crystal; symmetry; case; theory; computed electronic band gap [eV]; lab value
monoclinic Ag₂CuO; C2/m, no. 12; -; HSE06; 0.00; -
hexagonal SnTaSe₂(112̄0) slab; P6₃/mmc, no. 194; 8.5 Å thick film; HSE06; 0.00; -
ScCuSe2; C2/m; (001) surface, 11.7 Å film; HSE12s; 1.90; -
Zr4NiGa; I422; -; HSE06; 0.00; -
cubic RhZrAs; F4̄3m, no. 216; -; WC; 1.33; -
monoclinic Pt₄S₂Se₃Te₃; Cm, no. 8; -; N12; 0.00; -
hexagonal NbTiGe(101̄0) slab; P6̄2m, no. 189; 11.9 Å thick film; HSE06; 0.00; -
orthorhombic FeLuO₃(0 0 1) slab; Pnma, no. 62; 10.1 Å thick film; HSE06; 2.37; FeLuO3 (Pnma): optical gap = 2.06 eV (taking the gap as direct, at an unstated temperature, from a Tauc plot of absorbance, on a powder)